1. Rb2KTcO4 (space group I-4), (100) surface, 12.7 Å film: DFT-HSE06 ionization energy 3.69 eV
2. Ge2Bi2Se5(010) surface (space group Cm), 8.6 Å thick: r²SCAN+rVV10 theoretical lowest direct band-gap energy E_dir 0.406 eV
3. ScPd14Zn (space group P4/mmm), neutral Pd vacancy (V_Pd) (site 3 of 5), 32-atom supercell: DFT-PBEsol D(E) averaged from about 0.4 eV below to about 0.4 eV above EF 1.132 states/eV per atom
4. cubic CdO2 (space group Pa-3), F substituting for O, 1 in 16: DFT-PBEsol ΔE_sub -1.62 eV
5. Sc6Rh5Ge (space group Immm): HSE03 theoretical bandgap 0.00 eV
6. Sc2Ga5Al (space group Pbam): DFT-r2SCAN a 5.757 Å, unit-cell parameter b 11.44 Å, unit cell dimension c 4.090 Å
7. MnGaGe(001) surface (space group I4/mmm), 23.0 Å thick: DFT-PBEsol surface energy γ 1.33 J m-2
8. Mn3Ir (space group Pm-3m), (111) surface, 6.2 Å film: DFT-PBEsol (remark: doubtful) D(E) averaged from about 0.2 eV below to about 0.2 eV above EF 1.028 states/eV per atom, spin polarisation of the electronic states near the Fermi level 1.67 %
9. Sc3Ir2Sn (space group P4/mmm), neutral O at an interstitial site (O_i), 24-atom supercell: DFT-PBEsol D(E) averaged from about 0.4 eV below to about 0.4 eV above EF 0.419 states/eV per atom
10. InGeTe3 (space group R-3): r²SCAN+D3(BJ) electron effective mass 0.11 m0
11. YZnGa3(100) surface (space group I4mm), 10.4 Å thick: DFT-HSE06 theoretical bandgap 0.00 eV
12. In2ZrF6 (space group C2/m): DFT-PBEsol (remark: doubtful: it relaxed to a cell whose proportions differ from the given one's by over 8%) hole effective mass (harmonic mean over directions) 0.894 m0, Voigt–Reuss–Hill shear modulus 7.37 GPa, Hill-averaged Young's modulus 18.90 GPa, Poisson's ratio (Hill) 0.283, longitudinal acoustic velocity (polycrystalline average) 2.405 km/s
13. LiGaSi2O6 clinopyroxene (space group C2/c): DFT-HSE06 a 9.593 Å, unit-cell parameter b 8.630 Å, unit cell dimension c 5.276 Å, volumetric mass density 3.718 g/cm³, nearest-neighbor distance averaged over all atoms 1.683 Å, β angle of the conventional unit cell 110.6 degrees; vs expt.: a = 9.593, b = 8.584, c = 5.284 Å (powder, 295 K, X-ray diffraction, on the paper's own axes)
14. MgScHf (space group P4/nmm): DFT-PBEsol bulk modulus 63 GPa
15. ZrTiSe4 (space group P2/m), Ta substituting for Ti, 1 in 4: r²SCAN+D3(BJ) a 6.119 Å, unit-cell parameter b 3.654 Å, unit cell dimension c 6.349 Å, avg. dopant–NN distance (6 neighbors) 2.588 Å, relative change in mean atomic volume -0.061 %
16. YRu4Sn6 (space group I-42m): DFT-HSE06 D(E) averaged from about 0.4 eV below to about 0.4 eV above EF 0.459 states/eV per atom
17. AgAu3Al4S2Te6 (space group P1): PET-OMAD-S+D3(BJ) (machine-learned potential) (remark: doubtful: the cell and its end members may not have kept one structure) ΔE_mix vs. P1 Ag2Al2STe3 and P1 Au2Al2STe3 19.57 meV atom⁻¹
18. Lu4Rh7Ge6 (space group Im-3m), neutral Rh interstitial (Rh_i), 34-atom supercell: DFT-PBEsol D(E) averaged from about 0.4 eV below to about 0.4 eV above EF 0.430 states/eV per atom
19. WP4(001) surface (space group C2/c), 5.4 Å thick: DFT-PBEsol work function 5.09 eV
20. Hf3TiO8 (space group Pm), Nb-on-Hf substitution (Nb_Hf) (site 3 of 3), 1 in every 12 substituted: PBE0 (remark: doubtful) theoretical max. energy gap near EF 2.570 eV
21. AlGa3Sb2As2 (space group Amm2): mBJ hole effective mass (harmonic mean over directions) 0.193 m0
22. Pt8Sb (space group I4/mmm): DFT-PBEsol (remark: without LO-TO splitting) highest optical phonon frequency at Γ 168 1/cm
23. La3LuW6O24 (space group P1): DFT-r2SCAN median energy of optical excitations 8.429 eV, ΔE_mix vs. C2/c La2W3O12 and C2/c Lu2W3O12 7.263 meV atom⁻¹
24. GeS2 (space group Fdd2), Bi-on-S substitution (Bi_S) (site 2 of 3), 1 in every 24 substituted: DFT-HSE06 (remark: doubtful) theoretical max. energy gap near EF 1.409 eV; vs expt.: undoped GeS2 (amorphous): optical gap = 3.07 eV